First-principles data

Pd2AuCu3Sn6 [R3]
functional: r2SCAN meta-GGA
enthalpy of formation: -0.19 eV/atom

HfNTi [Pmn2_1, orthorhombic], (100) surface, 4.7 Å thick film
functional: AM05
work function: 2.92 eV

ordered In0.5Al0.5N [Pna2_1, orthorhombic]
functional: DFT (PBEsol)
volume per atom: 12.7 Å³/atom

InN3Sc2 [I4/mmm, tetragonal]
functional: r2SCAN meta-GGA
bulk modulus B: 203 GPa

γ-LiO5V2
functional: HSE06 hybrid DFT
remark: doubtful
theoretical maximum bandgap in the neighbourhood of the Fermi energy: 2.646 eV

fluorite-type CoSi2 [Fm-3m], (110) surface, 3.8 Å film
functional: DFT (PBEsol)
average distance from each atom to its closest neighbor: 2.268 Å
distance between the top and bottom atomic planes of the slab: 2.028 Å
closest atom–atom distance: 2.268 Å

N2NbTi [I4_1/amd, tetragonal], nitrogen-site sulfur, 6.25% S doping
functional: AM05
D(E) averaged from about 0.4 eV below to about 0.4 eV above EF: 0.420 states/eV per atom

hexagonal GeSb2Te4 [R-3m], sheet, 1 layer
functional: DFT-LDA
CBM depth below vacuum: 3.59 eV

AgAu3InY [R3m, rhombohedral]
functional: DFT-LDA
D(E) averaged from about 0.4 eV below to about 0.4 eV above EF: 0.208 states/eV per atom

hexagonal close-packed aluminium, (10-10) surface, 7.4 Å thick film
functional: PET-OMat-S (machine-learned potential)
surface energy σ: 0.75 J/m²
measured: Al (fcc, Fm-3m): mean surface energy 1.1 J/m²

SiO2 [C2221]
functional: non-SCC DFTB (tight binding)
volume per atom: 13.9 Å³/atom
measured: volume 15.08 Å³/atom (diffraction)

AlCu2Ti [P4mm, tetragonal], (110) surface, 6.2 Å thick film
functional: PET-OMAD-S (machine-learned potential)
surface energy σ: 1.70 J/m²

CoCu2 [Fm-3m, cubic], (111) surface, 16.0 Å thick film
functional: DFT (PBE)
remark: doubtful: the cells may differ in a second way, such as a distortion that only some of them made, so their differences needn't come from the stated change
surface energy σ: 0.12 J/m²

TiInO3 [R3c]
functional: MACE-MPA-0 (machine-learned potential)
Voigt–Reuss–Hill shear modulus: 50.51 GPa
VRH-averaged elastic modulus E: 136.8 GPa
max. Γ phonon freq. (computed cell): 578.6 cm⁻¹
Hill-averaged Poisson ratio: 0.354
polycrystalline longitudinal sound velocity: 6.153 km/s
polycrystalline shear wave velocity: 2.922 km/s

TaNbAl6 [C2/m], (010) surface, 3.9 Å film
functional: optB88-vdW
theoretical band gap: 0.00 eV

ordered WS1.5Se0.5 [Cm, monoclinic]
functional: DFT (PBE)
theoretical Eg (direct): 1.515 eV

hcp Li [P63/mmc]
functional: DFT (PBE)
volume per atom: 20.1 Å³/atom
measured: volume 21.34 Å³/atom (78 K, diffraction)

TiW7 [Cmmm], (010) surface, 4.5 Å film
functional: EAM (force field)
surface energy σ: 2.39 J/m²

vanadium(IV) selenide (VSe2) [P-3m1, trigonal], neutral vanadium vacancy, 24-atom supercell at +1.5% equibiaxial strain parallel to (0001), V-rich growth conditions
functional: PBE+D3(BJ)
E_f: 3.43 eV

ordered Sr0.2Ca0.8S [R-3m, rhombohedral], sulfur-site chlorine (site 2 of 3), 1 in every 15 substituted
functional: revPBE
theoretical maximum bandgap in the neighbourhood of the Fermi energy: 2.535 eV
theoretical energy of the lowest unoccupied state relative to the highest occupied state: 0.000 eV

AlN6Sc5 [P2/m, monoclinic], neutral nitrogen vacancy (site 3 of 4), relative to the pure elements, supercell of 24 atoms
functional: r2SCAN meta-GGA
E_f: 4.00 eV

ordered In0.4Ga0.2Al0.4P [Cm, monoclinic]
functional: DFT (PBEsol)
lattice parameter a: 6.893 Å
length of lattice vector b: 19.84 Å
lattice parameter c: 3.971 Å

As2CoKMn [I-4m2, tetragonal], (100) surface, 7.6 Å thick film
functional: PW91
work function: 3.58 eV

ordered TiGe0.5Si1.5 [P2/c, monoclinic], (001) surface, 8.6 Å thick film
functional: DFT (PBE)
theoretical band gap: 0.00 eV